Simulation summary

## VNi7 in P-6m2, on the lattice of HfNi7
DFT-PBEsol results
net spin moment: 0.1 μ_B/atom

## MnCd2 in P4/mmm, on the lattice of MnAl2
PBEsol+SOC results
net spin moment: 0.7 μ_B/atom

## Mn2GeCl6 in C2/m, No. 12, up-up-down-down spin configuration
optB86b-vdW+U results
net spin moment: 0.0 μ_B/atom

## VIn3O6 in R3, No. 146, opposite spins on successive (10-11) layers
mBEEF results
net spin moment: 0.0 μ_B/atom

## Ta2WVTe8 in P3m1, No. 156
rev-vdW-DF2 results
remark: doubtful
net spin moment: 0.1 μ_B/atom

## V2Sn2S7Se in P3m1, on the lattice of Nb2Sn2S7Se
TM results
net spin moment: 0.2 μ_B/atom

## NaCrSe2 in R-3m, No. 166
hybrid DFT (HSE06) results
net spin moment: 0.8 μ_B/atom
measured: saturation moment per atom = 0.75 μB (single crystal, in a saturating field, 2 K, SQUID magnetometry)

## MnCoIn in I4mm
DFT (r2SCAN) results
net spin moment: 1.7 μ_B/atom

## Mg6MnAs2 in P-62m, +0.75% uniaxial strain along [0001]
hybrid DFT (HSE06) results
net spin moment: 0.5 μ_B/atom

## FeSi-type CrGe
optB86b-vdW results
net spin moment: 0.4 μ_B/atom

## VSn2PtS8 in P2/m, No. 10, -3.6% axial strain in the [100] direction
OFR2 results
net spin moment: 0.1 μ_B/atom

## Fe5Ni4Si3 in Imm2, No. 44, Imm2-ordered, unlike-pair fraction 67%
DFT-PBEsol results
net spin moment: 1.0 μ_B/atom

## BaMnOsO6 in P312, No. 149, -1.5% equibiaxial strain in (0001)
DFT-PBEsol results
net spin moment: 0.3 μ_B/atom

## SrFe2Se6 in P-31m, No. 162, 1 GPa
DFT (r2SCAN) results
net spin moment: 0.5 μ_B/atom

## MnFeSe2 in P-4m2, No. 115, +1.5% axial strain in the [001] direction
HSE06+D3(BJ) results
net spin moment: 1.7 μ_B/atom

## CrAl in Fd-3m, No. 227, +3% equibiaxial strain in (110)
DFT-PBEsol results
net spin moment: 0.0 μ_B/atom

## Co2NiPt3 in P3m1
DFT (LDA) results
net spin moment: 0.9 μ_B/atom

## VMoO5 in P4/n
DFT (LDA) results
net spin moment: 0.1 μ_B/atom

## BiFeO3 in R3m, No. 160
hybrid DFT (HSE06) results
net spin moment: 1.0 μ_B/atom
measured: BiFeO3 (perovskite): saturation moment per atom = 0.01 μB (in a saturating field, 5 K, weak ferromagnetism of canted antiferromagnet, epitaxial film, SQUID magnetometry)

## Co7GeSi6 in P4/mmm, No. 123
DFT-PBEsol results
net spin moment: 0.2 μ_B/atom

## CrAl2S4 in P-1, No. 2
hybrid DFT (HSE06) results
net spin moment: 0.0 μ_B/atom

## Mg2GdAg in I4/mmm
PBEsol+SOC results
net spin moment: 0.0 μ_B/atom

## full-Heusler MnCo2Si, +2% biaxial strain parallel to (111), zero out-of-plane strain
DFT (LDA) results
remark: doubtful: the smearing may have much effect on the result
net spin moment: 1.2 μ_B/atom
measured: unstrained MnCo2Si (L2_1 Heusler, Fm-3m): saturation moment per atom = 1.242 μB (5 K, SQUID magnetometry)

## RuPd3Ge2Si2 in P4mm, No. 99, -0.75% equibiaxial strain in (001)
MS0 results
net spin moment: 0.1 μ_B/atom